Simulation summary

Task: estimate the DFT (LDA) result for monoclinic InGaP2O8 [C2].
Answer: volume 13.6 Å³ per atom

Q: What does hybrid DFT (HSE06) give for hexagonal Cu3Sn [P6_3/mmc]?
A: The volume is 14.4 Å³ per atom.
Measurements on Cu3Sn (Cmcm) find a volume of 14.29 Å³/atom (293 K, diffraction).